{"formula": "Hf-Zr-Pt-Au compound Hf₂Zr₂Pt₃Au", "sg": "Amm2", "xc": "r²SCAN", "density [g/cm³]": 14.38, "mean distance to the nearest neighbour [Å]": 2.746}
{"formula": "Ti-V-Au compound Ti₂VAu", "sg": "P4/mmm", "xc": "PET-OMat-S (machine-learned potential)", "remark": "without LO-TO splitting", "highest zone-center phonon frequency [cm⁻¹]": 265}
{"formula": "Cd₄SSe₂Te", "sg": "P4̄m2", "case": "+1% strain applied along the [001] axis", "xc": "Stillinger-Weber (force field)", "volume [Å³ per atom]": 28.5}
{"formula": "tetrataenite (NiFe)", "case": "+3% strain along [100], no Poisson relaxation", "xc": "r²SCAN", "remark": "not the ground state", "calculated band gap [eV]": 0.00}
{"formula": "Ba3C", "sg": "Cmme", "case": "on the lattice of Ba3O", "xc": "PBEsol", "density of states within about 0.2 eV of the Fermi level [states/eV per atom]": 1.120}
{"formula": "HgZn₃Se₂Te₂", "sg": "Pmm2", "xc": "r²SCAN", "elastic Debye temperature [K]": 211.0}
{"formula": "Cs2TlCrF6", "sg": "Fm-3m", "xc": "HSEsol", "net magnetic moment [μB per atom]": 0.30}
{"formula": "iron palladium selenide FePdSe₄", "sg": "C2/m", "case": "all spins aligned parallel", "xc": "HSE06", "largest spin moment on one atom [μB]": 2.723}
{"formula": "C4H5N3O2", "sg": "P1", "case": "at 4 GPa", "xc": "r2SCAN+D3(BJ)", "remark": "doubtful", "lattice constant c [Å]": 6.087, "shortest distance from N to its first shell of neighbours [Å]": 1.231, "experiment": "C4H5N3O2 (P1): a = 3.898, b = 5.723, c = 6.267 Å (single crystal, 104.8 K, single-crystal X-ray diffraction, on the paper's own axes)"}
{"formula": "beryllium cadmium magnesium sulfide Be₃CdMg₃S₇", "sg": "R3m", "xc": "HSE06", "remark": "doubtful: it includes the strain energy of another functional's geometry", "formation energy [eV per atom]": -1.15}
{"formula": "PbB2O4", "sg": "Cccm", "xc": "r²SCAN", "density [g/cm³]": 6.228, "mean distance to the nearest neighbour [Å]": 1.643, "lattice constant a [Å]": 4.047, "lattice constant b [Å]": 8.759, "lattice constant c [Å]": 8.811, "mean distance from the Pb site to its 8 nearest neighbours [Å]": 2.656, "experiment": "PbB2O4 (phase not stated): density = 5.598 g/cm³ (293 K, anhydrous)"}
{"formula": "V3Se4", "sg": "P-1", "case": "+1.5% uniaxial strain along [100]", "xc": "MACE-MPA-0 (machine-learned potential)", "volume [Å³ per atom]": 18.5, "experiment": "unstrained V3Se4 (C2/m): volume = 18.24 Å³/atom (diffraction)"}
{"formula": "lithium magnesium cobalt oxide Li₉Mg₂CoO₃", "sg": "P3̄m1", "xc": "r²SCAN", "calculated band gap [eV]": 0.00}
{"formula": "NdGeSi", "sg": "Cmcm", "xc": "PBEsol", "volume [Å³ per atom]": 21.6}
{"formula": "Ag-Ni-Cu-Al compound AgNiCuAl", "sg": "Pmmm", "xc": "PBEsol", "density of states within about 0.2 eV of the Fermi level [states/eV per atom]": 0.431, "mean Fermi velocity [10⁵ m/s]": 5.979}
{"formula": "Mo-Ga compound MoGa", "sg": "R3̄m", "xc": "r²SCAN", "density [g/cm³]": 8.927, "mean distance to the nearest neighbour [Å]": 2.753, "lattice constant a [Å]": 2.836, "lattice constant c [Å]": 13.28, "shortest distance from Mo to another atom [Å]": 2.753}
{"formula": "Pt-Ni-Sn compound Pt₃Ni₄Sn", "sg": "C2/m", "xc": "PET-OMat-S (machine-learned potential)", "shear modulus (Hill average) [GPa]": 61.88, "Young's modulus (Hill average) [GPa]": 167.6, "Poisson's ratio (Hill average)": 0.354, "longitudinal speed of sound in a polycrystal [km/s]": 4.394, "transverse speed of sound in a polycrystal [km/s]": 2.090, "elastic Debye temperature [K]": 292.1}
{"formula": "Re2SSeTe2", "sg": "R3m", "xc": "PBEsol+SOC", "density of states within about 0.2 eV of the Fermi level [states/eV per atom]": 0.967, "largest spin moment on one atom [μB]": 0.027}
{"formula": "Ba2AlO3Br", "sg": "P4/nmm", "xc": "MACE-MPA-0 (machine-learned potential)", "lowest optical phonon at the zone centre (negative if imaginary) [cm⁻¹]": 30.02}
{"formula": "CsCl-type RhIn", "sg": "Pm3̄m", "case": "(110)-plane biaxial strain: +1%, cell clamped out of plane", "xc": "LDA", "density of states within about 0.2 eV of the Fermi level [states/eV per atom]": 0.649, "mean Fermi velocity [10⁵ m/s]": 3.625}
{"formula": "Ba-Ca-Zn-Cd compound Ba₂Ca₂ZnCd", "sg": "Amm2", "xc": "PBEsol", "lattice constant a [Å]": 4.574, "lattice constant b [Å]": 4.341, "lattice constant c [Å]": 23.12, "density [g/cm³]": 3.852, "mean distance to the nearest neighbour [Å]": 3.135}
{"formula": "Zn₃SSeTe", "sg": "Imm2", "xc": "BLYP+D3(BJ)", "formation energy [eV per atom]": -0.61}
{"formula": "BaBiSe₂F", "sg": "P4/nmm", "case": "+1.5% strain applied along the [110] axis", "xc": "HSE06", "calculated band gap [eV]": 1.10}
{"formula": "gold bromide AuBr₃", "sg": "R3̄m", "xc": "HSE06", "calculated band gap [eV]": 0.00}